Calculated properties

| compound | space group | case | functional | result | observed |
|---|---|---|---|---|---|
| sulvanite Cu3VS4 | - | - | an optimally tuned hybrid with spin-orbit coupling | theoretical VBM–CBM gap 2.18 eV | band gap = 1.55 eV (powder, optical spectroscopy) |
| BaSn3S4 | No. 6 | (001)-oriented surface | r²SCAN | surface energy σ 0.38 J m-2 | - |